{"compound": "MnAl2O4", "space_group": "I41/amd", "method": "DFT-LDA", "computed largest energy gap near the Fermi level [eV]": 2.164, "computed energy gap between occupied and unoccupied states [eV]": 2.164}
{"compound": "GaAlO3", "space_group": "R32", "method": "DFT (PBEsol)", "computed largest energy gap near the Fermi level [eV]": 4.012, "computed energy gap between occupied and unoccupied states [eV]": 4.012, "expt.": "GaAlO3 (alloy, R-3c): band gap = 6.45 eV (film, XPS energy-loss onset)"}
{"compound": "HfSSe", "system": "neutral Se-on-S antisite in a sheet, 36-atom cell", "method": "HSE06 hybrid DFT", "computed largest energy gap near the Fermi level [eV]": 1.385, "computed energy gap between occupied and unoccupied states [eV]": 1.385}
{"compound": "calcite-type GaBO3", "method": "DFT (PBEsol)", "computed largest energy gap near the Fermi level [eV]": 4.165, "computed energy gap between occupied and unoccupied states [eV]": 4.165}
{"compound": "HfZr3O8", "space_group": "I-42m", "method": "DFT (PBE)", "computed largest energy gap near the Fermi level [eV]": 4.174, "computed energy gap between occupied and unoccupied states [eV]": 4.174}
{"compound": "Sc2GaAlO6", "space_group": "R3", "system": "neutral O vacancy (site 2 of 2), 40-atom cell", "method": "LAK", "computed largest energy gap near the Fermi level [eV]": 3.231, "computed energy gap between occupied and unoccupied states [eV]": 3.231}
{"compound": "TiSnS3Se", "space_group": "P3m1", "system": "neutral O interstitial defect, 24-atom cell", "method": "vdW-DF-cx", "computed largest energy gap near the Fermi level [eV]": 0.312, "computed energy gap between occupied and unoccupied states [eV]": 0.312}
{"compound": "B2Al3P4As", "space_group": "R3m", "method": "r2SCAN meta-GGA", "computed largest energy gap near the Fermi level [eV]": 0.800, "computed energy gap between occupied and unoccupied states [eV]": 0.800}
{"compound": "GeSiO4", "space_group": "P2_1", "method": "HSEsol", "computed largest energy gap near the Fermi level [eV]": 6.013, "computed energy gap between occupied and unoccupied states [eV]": 6.013}
{"compound": "Ga3P2As", "space_group": "P3m1", "system": "neutral As-on-P antisite (site 2 of 2), 24-atom cell", "method": "HSE06@PBE", "computed largest energy gap near the Fermi level [eV]": 2.009, "computed energy gap between occupied and unoccupied states [eV]": 2.009}
{"compound": "VO2", "space_group": "Pnma", "system": "neutral F interstitial defect, 24-atom cell", "method": "DFT (PBEsol)", "computed largest energy gap near the Fermi level [eV]": 1.344, "computed energy gap between occupied and unoccupied states [eV]": 0.000, "expt.": "undoped VO2 (phase not stated): band gap = 0.61 eV (semiconducting phase, from analysis of transport data, electrical measurements)"}
{"compound": "Hf2SnS6", "space_group": "P-3m1", "system": "Cl at the S position (site 3 of 3), 1 in 24", "method": "PBE+D3(BJ)", "computed largest energy gap near the Fermi level [eV]": 0.832, "computed energy gap between occupied and unoccupied states [eV]": 0.000}
{"compound": "Sc2AlN3", "space_group": "I4/mmm", "system": "neutral Al-on-Sc antisite, 30-atom cell", "method": "r2SCAN meta-GGA", "computed largest energy gap near the Fermi level [eV]": 0.894, "computed energy gap between occupied and unoccupied states [eV]": 0.894}
{"compound": "Ba2LaSbO6", "space_group": "R-3", "method": "B3LYP", "computed largest energy gap near the Fermi level [eV]": 5.807, "computed energy gap between occupied and unoccupied states [eV]": 5.807}
{"compound": "HfZr2S6", "space_group": "P-3m1", "method": "rev-vdW-DF2", "computed largest energy gap near the Fermi level [eV]": 0.762, "computed energy gap between occupied and unoccupied states [eV]": 0.762}
{"compound": "CoC2N2S2", "space_group": "C2/m", "system": "neutral N vacancy, 28-atom cell", "method": "HSE06 hybrid DFT", "remark": "doubtful", "computed largest energy gap near the Fermi level [eV]": 1.321, "computed energy gap between occupied and unoccupied states [eV]": 1.321, "total spin magnetic moment of the cell [μB]": 5, "largest atomic spin magnetic moment [μB]": 1.782, "expt.": "undoped CoC2N2S2 (C2/m): band gap = 3.2 eV (powder, diffuse reflectance)"}